Fe3Al (Fm-3m), -2.4% uniaxial strain along [111] | DFT (PBEsol) | DOS within ~0.2 eV of E_F: 0.909 states/eV per atom | ⟨v_F⟩: 2.284 10⁵ m/s | degree of spin polarisation around E_F: -28.12 % | largest on-site spin moment: 2.271 μB | magnetocrystalline anisotropy energy (positive for an easy axis): -0.028 meV/atom | MAE per unit volume (positive for easy-axis anisotropy): -0.400 MJ/m³ [expt.: unstrained Fe3Al (D03, Fm-3m): magnetic anisotropy constant -0.019 MJ/m³ (80 K, ordered); unstrained Fe3Al (Fm-3m): ordered moment 2.18 μB (for Fe)]
LiCa2RuO6 (I4/m), +0.8% uniaxial strain along [110] | r2SCAN meta-GGA | volume: 11.0 Å3/atom
TaW2S4Se2 (No. 8) | rev-vdW-DF2 | cell length a: 12.56 angstrom | b lattice parameter: 3.272 angstrom | length of lattice vector c: 9.794 angstrom | mass density: 8.025 g/cm3 | mean nearest-neighbour distance: 2.450 angstrom | interaxial angle β in the conventional cell: 120.9 deg
BaSb3 (No. 14), -2.4% (001) biaxial strain | HSE06 hybrid DFT | volume: 35.8 Å3/atom
Ti6NiBi2 (No. 189) | PBEsol+SOC | theoretical energy gap: 0.00 eV
Pt2VS6 (No. 12) | rVV10+SOC | DOS within ~0.2 eV of E_F: 0.474 states/eV per atom | largest on-site spin moment: 1.098 μB | largest orbital moment magnitude on any atom: 0.040 μB
Pb4MnSe2Te3 (No. 107), -2.4% (001) biaxial strain | r2SCAN meta-GGA (remark: not the ground state) | volume: 29.7 Å3/atom
C14H24Pb2 (No. 12) | GW (G0W0 from r2SCAN) | theoretical energy gap: 6.82 eV
MgZn2O3 (No. 164), +0.8% (0001) biaxial strain | DFT (PBEsol) | volume: 9.7 Å3/atom
GdCoGe3 (No. 107) | SevenNet-l3i5 (machine-learned potential) | modulus of rigidity (Hill average): 21.96 GPa | VRH Young's modulus: 61.39 GPa | elastic stiffness coefficient c11: 143.3 GPa | elastic stiffness coefficient c12: 85.77 GPa | elastic stiffness coefficient c13: 80.14 GPa | elastic stiffness coefficient c33: 123.3 GPa
Mg2Cd3AgCu2 (No. 21) | vdW-DF-C09 | volume: 17.0 Å3/atom
LiCu2TaSeS3 (C2) | MACE-MPA-0 (machine-learned potential) | modulus of rigidity (Hill average): 13.34 GPa | VRH Young's modulus: 33.59 GPa | max. Γ phonon freq. (computed cell): 408.3 cm-1 | energy relative to the Cm ordering: -0.326 meV/atom | Poisson's ratio (Voigt–Reuss–Hill average): 0.259 | speed of sound (longitudinal, polycrystalline): 3.135 km s⁻¹
Fe5CoPd2Ni2 (No. 123), +1% (001) biaxial strain | r2SCAN meta-GGA | volume: 12.4 Å3/atom
Rh2Co (No. 12), uniaxial [010] strain of -1.5% | DFT (PBEsol) (remark: doubtful) | net spin moment: 0.81 μ_B/atom
MnTiCl6 (No. 148), applied [11-20]–[0001] shear of +2.25% | r2SCAN meta-GGA | net spin moment: 0.62 μ_B/atom
MoW3Se7Te (No. 156) | r2SCAN+D3(BJ) | hole eff. mass (directional harmonic avg.): 1.249 mₑ
CuAgCrO4 (No. 82) | HSE06 hybrid DFT | electron effective mass m*: 0.91 mₑ
C8H5ClN4 (P-1) | r2SCAN+D3(BJ) | softest optical mode frequency at q = 0 (negative if unstable): 32.85 cm-1
C10H8N6 (P21), at 1.5 GPa | HSE06+D3 (remark: doubtful) | hole eff. mass (directional harmonic avg.): 8.844 mₑ
Hf3Co2Cu3 (No. 189) | DFT (PBEsol) | volume: 14.9 Å3/atom
La2Rh2PdSn3 (No. 38), +1% (001) biaxial strain | DFT (PBEsol) | volume: 23.0 Å3/atom
InGeP (No. 156) | OFR2 | median energy of optical transitions: 3.162 eV
ordered Cd0.5Hg0.5Se (No. 123), in the CdHgS2 lattice | r2SCAN meta-GGA | mean nearest-neighbour distance: 2.748 angstrom | average distance from the Se site to its 6 nearest neighbors: 2.749 angstrom
Cs4Se2TeS3 (No. 9), ordered P1 structure with 62% unlike-atom pairs | PET-MAD-S 1.6 (machine-learned potential) (remark: doubtful: a label or description may not fit the structure that was computed) | formation enthalpy: -0.98 eV/atom